DFT results

Within DFT-r2SCAN, bct silicon (I4/mmm) is found to have a bulk modulus B of 88 GPa. Experimentally, Si (diamond, Fd-3m) has a bulk modulus of 98 GPa.

Within MACE-MPA-0 (machine-learned potential), tetragonal MoGeSi (I4mm) is found to have a bulk modulus B of 189 GPa.

Au3Sn (Pm-3m) was studied in DFT-PBEsol, where its bulk modulus B equals 128 GPa.

Within DFT (LDA), rhombohedral ScSbSeTe2 (R3m) is found to have a bulk modulus B of 46 GPa.

Within EAM (force field), tetragonal TiWCo6 (P4/mmm) is found to have a bulk modulus B of 170 GPa.

monoclinic Ta2O4S (C2/m) was studied in SevenNet-0 (machine-learned potential), where its bulk modulus B equals 114 GPa.

tetragonal sulfur dioxide (SO2) (P4_32_12) was studied in DFT-PBEsol, where its bulk modulus B equals 4 GPa.

cubic lanthanum hexaboride (LaB6) (Pm-3m) was studied in MACE-MPA-0 (machine-learned potential), where its bulk modulus B equals 202 GPa. Experiment gives it a bulk modulus of 163.2 GPa (single crystal, 300 K, derived from measured elastic constants, sound velocity).

Ti2CN (P4/mmm) was studied in DFT-PBE, where its bulk modulus B equals 265 GPa.

Within DFT (LDA), cubic HfO2 (Fm-3m) is found to have a bulk modulus B of 289 GPa. Measurements on HfO2 (PbCl2 type, Pnma) find a bulk modulus of 340 GPa.

Within DFT-PBE, cubic AuZnAl (F-43m) is found to have a bulk modulus B of 92 GPa.

SOD-magnesium oxide was studied in PET-MAD-S 1.6 (machine-learned potential), where its bulk modulus B equals 99 GPa. As measured, MgO (periclase, Fm-3m) has a bulk modulus of 162.8 GPa (298 K, adiabatic, Voigt-Reuss-Hill average).

Within DFT-PBE, cubic K2TaNbO6 (Fm-3m) is found to have a bulk modulus B of 181 GPa.

Within vdW-DF2, α-tin monosulfide (Pnma) is found to have a bulk modulus B of 21 GPa. In the lab, it shows a bulk modulus of 36.6 GPa (synchrotron powder XRD under pressure).

Within DFT-PBE, trigonal ordered Ga0.625In0.375N (P3m1) is found to have a bulk modulus B of 146 GPa.

MnFeCo3Ni3 (P4mm) was studied in MACE-MPA-0 (machine-learned potential), where its bulk modulus B equals 167 GPa.

tetragonal In3AsSb2 (I-4m2) was studied in DFT (LDA), where its bulk modulus B equals 50 GPa.

Within GFN1-xTB (tight binding), rhombohedral Al7PAs6 (R3) is found to have a bulk modulus B of 68 GPa.

Within PBE+D3(BJ), trigonal ordered InSe0.5S0.5 (P-3m1) is found to have a bulk modulus B of 28 GPa.

Within DFT-PBE, fcc palladium is found to have a bulk modulus B of 171 GPa. As measured, Pd (Fm-3m) has a bulk modulus of 180.8 GPa (298 K, isothermal).

trigonal In2Ga3AlP6 (P3m1) was studied in GFN1-xTB (tight binding), where its bulk modulus B equals 71 GPa.

Cd2STe (R-3m) was studied in DFT (LDA), where its bulk modulus B equals 72 GPa.

Within DFT-PBEsol, trigonal ordered CdS0.5Se0.5 (P3m1) is found to have a bulk modulus B of 57 GPa.

Within MACE-MPA-0 (machine-learned potential), orthorhombic BaCaZr2O6 (Pmm2) is found to have a bulk modulus B of 129 GPa.